Benchmark for EuAsO4 (I41/amd)

### Volume
| source | value | notes |
|---|---|---|
| experiment | 13.62 Å³/atom | 295 K, diffraction |
| HSE06+D3 | 13.43 Å³/atom | calculated |
| r2SCAN+rVV10 | 13.61 Å³/atom | calculated |
| DFT-PBE | 14.32 Å³/atom | calculated |
| DFT-r2SCAN | 13.76 Å³/atom | calculated |